Nb₃VAs₄Te₄ (C2), 4 GPa
functional: HSE
largest local magnetic moment (spin contribution): 2.187 Bohr magnetons

SiNH₆F (R3m), 0.5 GPa
functional: HSE06+BSE
median optical excitation energy: 8.674 eV

Nb2Pb (I4/mmm)
functional: PET-MAD-S 1.6 (machine-learned potential)
formation enthalpy: 0.15 eV/atom

Cr₃Co (Pm3̄n)
functional: PET-OMat-S (machine-learned potential)
bulk modulus K: 223 GPa

silver bismuth ditelluride (R3̄m), relaxed from P3̄m1
functional: r²SCAN
remark: doubtful: the gap is so narrow that the bands may be crossed or inverted
theoretical E_gap: 0.09 eV
experiment: AgBiTe2 (rocksalt (B1), Fm-3m): band gap 0.3 eV

Mn₂Fe₃Co₅ (P4/mmm), 12 GPa
functional: GGA-PBEsol
N(E) within ~0.2 eV of EF: 1.357 states/eV per atom
spin polarisation of the electronic states near the Fermi level: 25.85 %
largest local magnetic moment (spin contribution): 1.814 Bohr magnetons

Ca2SnO4 (Pbam), +3% biaxial strain in the (010) plane
functional: HSEsol
theoretical E_gap: 4.03 eV
experiment: unstrained Ca2SnO4 (Pbam): band gap 5.05 eV

Ga₄SbAs₃ (P6₃mc), using the Ga₄SbP₃ cell parameters
functional: GGA-PBEsol
theoretical E_gap: 0.42 eV
experiment: GaAs0.75Sb0.25 (alloy, F-43m): band gap 1.08 eV (film, 300 K, photoemission)

Hf₂Zr₂Al₃ (P6/mmm), (0001) biaxial strain, ε = +1%
functional: N12
N(E) within ~0.2 eV of EF: 0.488 states/eV per atom
energy relative to the unstrained structure: 2.749 meV per atom
avg. in-plane stress (+ = tension): 2.528 GPa

MgGeIn₂Ga₂O₈ (Cm)
functional: SevenNet-0 (machine-learned potential)
remark: doubtful: it relaxed to a cell whose proportions differ from the given one's by over 8%
bulk modulus K: 116 GPa

magnesium metagermanate (P2₁/m), 4 GPa
functional: PET-MAD-S 1.6+D3(BJ) (machine-learned potential)
volume: 11.2 Å³ per atom
experiment: MgGeO3 (C2/c) at ambient pressure: volume 10.88 Å³/atom (293 K, diffraction)

Fe₁₃Ga₃ (Amm2), 5 GPa
functional: r²SCAN
unit-cell edge length a: 8.102 Å
b-axis lattice constant: 5.651 Å
c-axis length: 8.204 Å
ρ: 8.268 g/cm³
mean distance to the closest neighbouring atom: 2.450 Å
shortest center-to-vertex distance in the Fe coordination polyhedron: 2.438 Å

Ag₃Pd₅ (Cm)
functional: MACE-MPA-0 (machine-learned potential)
formation enthalpy: -0.03 eV/atom

Ge₄SeTe₃ (Pmc2₁), (001) biaxial strain, ε = +1.5%
functional: r2SCAN+rVV10
volume: 27.1 Å³ per atom

Sc₄SnSe₃ (Cmmm)
functional: DFT-LDA
N(E) within ~0.2 eV of EF: 0.489 states/eV per atom

Sr₅SSe₄ (Immm)
functional: N12-SX
theoretical lowest direct bandgap: 3.357 eV

CdHgSe₂ (P4/mmm)
functional: vdW-DF-C09
N(E) within ~0.4 eV of EF: 0.303 states/eV per atom

OsCl₂F₆ (R3̄)
functional: DFT-LDA
volume: 14.7 Å³ per atom

YNbSe₄ (I4₁/a)
functional: PBEsol+DMFT
highest long-lived on-site d-electron moment in the paramagnetic (PM) phase: 0.000 Bohr magnetons
largest instantaneous d-shell moment m_inst: 1.667 Bohr magnetons

Mg₂ScSbO₆ (R3)
functional: SevenNet-0 (machine-learned potential)
bulk modulus K: 155 GPa

Nb₆AlSn (Pm3̄)
functional: GGA-PBEsol
N(E) within ~0.2 eV of EF: 1.405 states/eV per atom

Ga₅As₂Sb₃ (I4̄m2), uniaxial ε_[110] = +2.4%, ε⊥ = 0
functional: r²SCAN
energy relative to the unstrained structure: 4.264 meV per atom
stress along the uniaxial loading direction (positive for tension): 2.269 GPa

FeZn13 (C2/m), +1.2% biaxial strain in the (001) plane
functional: r²SCAN
N(E) within ~0.4 eV of EF: 0.270 states/eV per atom
avg. in-plane stress (+ = tension): 2.115 GPa

IrCoGa2 (P4/mmm)
functional: r2SCAN+SOC
N(E) within ~0.2 eV of EF: 0.299 states/eV per atom
largest local magnetic moment (spin contribution): 0.802 Bohr magnetons
maximum magnitude of the site-projected orbital moment: 0.027 Bohr magnetons